Calculated properties

compound, symmetry, system, theory, remark, result, measured
CoNiSi₄, Pmmn, "biaxial ε_∥ = -3%, (100) plane", GGA-PBEsol, -, average volume per atom 12.2 Å^3/atom, -
KScTe2, P63/mmc, -, GGA-PBEsol, doubtful, mean electronic dielectric constant ε_∞ 8.682; long-wavelength refractive index n_∞ averaged over polarisation directions 2.946, -
CoNb₆, I4/mmm, under uniaxial strain of -0.75% in the [001] direction, r²SCAN, -, average transverse strain 0.234 %, -
LaLuSi₂, Amm2, -, r²SCAN, -, formation energy -0.75 eV atom⁻¹, -
VAg3, I4/mmm, -, GGA-PBEsol, not the ground state, longitudinal sound speed in the polycrystalline material 4.229 km/s; polycrystalline transverse sound velocity 2.086 km/s; θ_D from elastic constants 275.1 K, -
Mn₄FeCo₃, Pmmm, -, SevenNet-l3i5 (machine-learned potential), -, lowest zone-center optical phonon frequency (negative if imaginary) -101.8 cm⁻¹, -
C14H12CoN2O10, P-1, at 8 GPa, mTASK, -, net magnetic moment μ 0.01 μB per atom, -
C5H5ClIN, P21/m, -1.5% uniaxial strain along [001], r²SCANh, -, theoretical VBM–CBM gap 3.01 eV, -
ordered AlAs₀.₃₇₅Sb₀.₆₂₅, R3m, "R3m configuration, 38% heteroatomic pairs", r²SCAN, -, total energy with respect to the R3m configuration with 25% unlike-atom pairs 1.068 meV/atom, -
Sc₃CoPt₂, P4/mmm, P = 12 GPa, r²SCAN, -, density of states N(E) averaged over approximately E_F ± 0.2 eV 0.378 states/eV per atom; degree of spin polarisation around E_F 26.94 %, -
Sr2AuSn, Amm2, on the lattice of Sr2AuAl, r²SCAN, -, mean nearest-neighbour (NN) spacing 2.983 Å; mean distance between the tin site and the 2 closest atoms 2.734 Å, -
Cu₂MgSnS₂Se₂, C2, -, HSE, -, theoretical VBM–CBM gap 1.24 eV, -
AgCu4CoSn2, Pmm2, -1% biaxial strain in the (010) plane, GGA-PBEsol, doubtful, net magnetic moment μ 0.07 μB per atom, -
Pb₂HfTiO₆, P4/mmm, "P4/mmm configuration, 33% heteroatomic pairs", PET-MAD-S 1.6 (machine-learned potential), -, average volume per atom 13.2 Å^3/atom, -
ZnHg₃STe₃, R3m, -, SevenNet-0 (machine-learned potential), without LO-TO splitting, highest-frequency Γ mode without LO–TO splitting 225 cm⁻¹, -
SZO, Cmcm, P = 2.5 GPa, rigid-ion Morse (force field), -, average volume per atom 13.9 Å^3/atom, SrZrO3 (Pnma) at ambient pressure: volume = 13.79 Å³/atom (diffraction)